{"compound": "tetragonal Cu2ZnGeSe4", "space_group": "I-4, tetragonal", "system": "hole carriers", "method": "HSE06 with spin–orbit coupling", "S at carrier concentration 1e+18 cm⁻³ and T = 900 K [uV/K]": 658, "S at carrier concentration 1e+19 cm⁻³ and T = 900 K [uV/K]": 484, "S at carrier concentration 1e+20 cm⁻³ and T = 900 K [uV/K]": 294, "S at carrier concentration 1e+21 cm⁻³ and T = 900 K [uV/K]": 137}
{"compound": "tetragonal ordered Mg0.5Hg0.25Zn0.25Se", "space_group": "I-42m, tetragonal", "method": "r2SCAN and r2SCAN+rVV10", "remark": "signs depend on the cell's orientation", "ionic part of the EO coefficient r63 [pm/V]": 2.92, "ionic part of the EO coefficient r41 [pm/V]": 1.39}
{"compound": "monoclinic BaTa2O6", "space_group": "C2/m, monoclinic", "method": "DFT-r2SCAN", "per-axis rms displacement of Ba atoms from equilibrium at 0 K [Å]": 0.041, "per-axis rms displacement of Ta atoms from equilibrium at 0 K [Å]": 0.028, "per-axis rms displacement of O atoms from equilibrium at 0 K [Å]": 0.058}
{"compound": "rhombohedral Ba4Ta2WO12", "space_group": "R3m, rhombohedral", "system": "300 K", "method": "DFT-r2SCAN", "median free path ℓ of the phonons that carry heat [nm]": 16, "thermal-conductivity-weighted median phonon group velocity [km s⁻¹]": 2.5, "median relaxation time of heat-carrying phonons [ps]": 6.7}
{"compound": "trigonal MnSnTeO6", "space_group": "P321, trigonal", "method": "r2SCAN+U and HSE06", "maximum thickness-shear electromechanical coupling coefficient k² [%]": 0.1, "largest effective transverse piezoelectric coefficient of a clamped film [C m⁻²]": 0.16, "maximum harvesting FOM (e_31,f)²/(ε_0ε_r) [GPa]": 0.27}
{"compound": "orthorhombic Ca2AgBiS4", "space_group": "Fmm2, orthorhombic", "method": "DFT-r2SCAN", "position of the strongest infrared absorption band [cm^-1]": 135, "IR intensity of the most intense mode [km/mol]": 1130, "total IR intensity [km/mol]": 5138, "max. polar LO freq. [cm^-1]": 302}
{"compound": "monoclinic CoMnSc2O6", "space_group": "P2_1/c, monoclinic", "system": "300 K", "method": "r2SCAN+U", "third- to second-order force ratio F_3/F_2 in percent at classical thermal displacements": 14, "% of heat-carrying phonon scattering from 4ph processes": 13, "percentage of κ_lat carried by phonon coherences": 19}
{"compound": "Ag3CuF6", "space_group": "P21/c", "method": "DFT-HSE06", "high-frequency dielectric constant": 5.20, "refractive index": 2.28, "optical birefringence": 0.167, "sub-bandgap reflectance": 0.152, "α_el [Å³ per formula unit]": 18.7}
{"compound": "Y4N2S3", "space_group": "C2/m", "system": "at 600 K", "method": "DFT-r2SCAN", "median velocity of phonons carrying heat along the best-conducting direction [km s⁻¹]": 2.4, "median lifetime of heat-carrying phonons along the direction of highest thermal conductivity [ps]": 7.5}
{"compound": "cubic SrIrP", "space_group": "P2_13, cubic", "method": "DFT-r2SCAN", "phonon cutoff frequency [cm^-1]": 417, "first moment of the normalized phonon density of states [cm^-1]": 186, "first-moment Debye temperature [K]": 358, "largest gap in the vibrational density of states (VDOS) [cm^-1]": 108, "zero-point energy (ZPE) [meV/atom]": 34.7, "c_V(298 K) [J/g·K]": 0.221}
{"compound": "triclinic AuN2Te", "space_group": "P-1, triclinic", "system": "hole carriers", "method": "HSE06 with spin–orbit coupling", "S at carrier concentration 1e+18 cm⁻³ and T = 600 K [uV/K]": 595, "S at carrier concentration 1e+19 cm⁻³ and T = 600 K [uV/K]": 397, "S at carrier concentration 1e+20 cm⁻³ and T = 600 K [uV/K]": 200, "S at carrier concentration 1e+21 cm⁻³ and T = 600 K [uV/K]": 43}
{"compound": "orthorhombic LaRhIr", "space_group": "Imma, orthorhombic", "method": "PBEsol with spin–orbit coupling", "relative increase in electrical resistivity with temperature at 300 K [% per K]": 0.35, "electrical resistivity at 77 K [micro-ohm cm]": 13, "8 nm wire resistivity at 300 K along the best of three axes [micro-ohm cm]": 87, "current-weighted MFP at 300 K [nm]": 4.3, "Drude relaxation time at 300 K [fs]": 12, "κ_e (Wiedemann–Franz, 300 K) [W/mK]": 11}
{"compound": "orthorhombic AlVO4", "space_group": "Cmcm, orthorhombic", "system": "hole carriers", "method": "r2SCAN with spin–orbit coupling", "S at carrier concentration 1e+18 cm⁻³ and T = 600 K [uV/K]": 703, "S at carrier concentration 1e+19 cm⁻³ and T = 600 K [uV/K]": 505, "S at carrier concentration 1e+20 cm⁻³ and T = 600 K [uV/K]": 311, "S at carrier concentration 1e+21 cm⁻³ and T = 600 K [uV/K]": 144}
{"compound": "triclinic BiTiNbO6", "space_group": "P1, triclinic", "method": "DFT-HSE06", "high-frequency dielectric constant": 5.07, "refractive index": 2.25, "optical birefringence": 0.106, "sub-bandgap reflectance": 0.148, "α_el [Å³ per formula unit]": 16.6}
{"compound": "tetragonal BaSeS2", "space_group": "P-42_1m, tetragonal", "method": "r2SCAN and r2SCAN+rVV10", "high-frequency dielectric constant": 6.30, "ionic contribution to the dielectric constant": 5.79, "refractive index": 2.51, "optical birefringence": 0.066, "sub-bandgap reflectance": 0.185, "α_el [Å³ per formula unit]": 15.5}
{"compound": "monoclinic Tm(SeO3)F", "space_group": "P2_1/c, monoclinic", "method": "DFT-r2SCAN", "remark": "without LO-TO splitting", "ω_max(Γ) [cm^-1]": 842}
{"compound": "orthorhombic KAsO3", "space_group": "P2_12_12_1, orthorhombic", "method": "DFT-r2SCAN", "phonon cutoff frequency [cm^-1]": 987, "highest LO phonon frequency at Γ [cm^-1]": 987, "first moment of the normalized phonon density of states [cm^-1]": 346, "first-moment Debye temperature [K]": 664, "largest gap in the vibrational density of states (VDOS) [cm^-1]": 97, "zero-point energy (ZPE) [meV/atom]": 64.4}
{"compound": "triclinic La4Bi2O9", "space_group": "P1, triclinic", "method": "DFT-r2SCAN", "Frohlich constant for electrons": 3.87, "polaronic binding energy of a conduction electron [meV]": 225, "m*_pol (electron) [m₀]": 4.3, "hole polaron coupling constant (Froehlich alpha)": 7.09, "average longitudinal optical (LO) phonon energy [meV]": 55}
{"compound": "Na2MnCr2Se6", "space_group": "C2/m", "system": "at 600 K", "method": "DFT-r2SCAN", "median free path ℓ of the phonons that carry heat [nm]": 7.6, "thermal-conductivity-weighted median phonon group velocity [km s⁻¹]": 2.3, "median relaxation time of heat-carrying phonons [ps]": 3.1}
{"compound": "orthorhombic SnO", "space_group": "Pbcm, orthorhombic", "system": "free carriers (electrons)", "method": "r2SCAN with spin–orbit coupling", "S at carrier concentration 1e+18 cm⁻³ and T = 300 K [uV/K]": -500, "S at carrier concentration 1e+19 cm⁻³ and T = 300 K [uV/K]": -305, "S at carrier concentration 1e+20 cm⁻³ and T = 300 K [uV/K]": -138, "S at carrier concentration 1e+21 cm⁻³ and T = 300 K [uV/K]": -43}
{"compound": "hexagonal WSe2", "space_group": "P6_3mc, hexagonal", "system": "300 K", "observed": "WSe2 (P63/mmc): thermal conductivity 2.2 W/(m K) (along c, 295 K, time-domain thermoreflectance)", "method": "r2SCAN+rVV10", "lattice heat conductivity [W/mK]": 38, "lattice thermal conductivity κ_pure of isotopically pure material [W/mK]": 41, "κ_L at 100 nm grain size [W/mK]": 15, "thermal diffusivity of the lattice [mm²/s]": 21, "volumetric heat capacity at constant volume [MJ/(m³ K)]": 1.84, "anharmonic linewidth/frequency (heat-capacity-weighted, %)": 0.22}
{"compound": "Ge4SeS3", "space_group": "P-1", "method": "DFT-r2SCAN", "root mean square displacement (RMSD) of sulfur atoms along a single axis at 0 K [pm]": 5.5, "root mean square displacement (RMSD) of sulfur atoms along a single axis at 300 K [pm]": 11.5, "root mean square displacement (RMSD) of germanium atoms along a single axis at 0 K [pm]": 4.8, "root mean square displacement (RMSD) of germanium atoms along a single axis at 300 K [pm]": 12.0, "root mean square displacement (RMSD) of selenium atoms along a single axis at 0 K [pm]": 4.5, "root mean square displacement (RMSD) of selenium atoms along a single axis at 300 K [pm]": 11.1}
{"compound": "γ-MnO2", "space_group": "C2/m", "method": "r2SCAN+U", "Mn–O nearest-neighbor distance [Å]": 1.88}
{"compound": "La2GeS5", "space_group": "P21/c", "method": "DFT-r2SCAN", "position of the strongest infrared absorption band [cm^-1]": 222, "IR intensity of the most intense mode [km/mol]": 341, "total IR intensity [km/mol]": 3594, "max. polar LO freq. [cm^-1]": 433}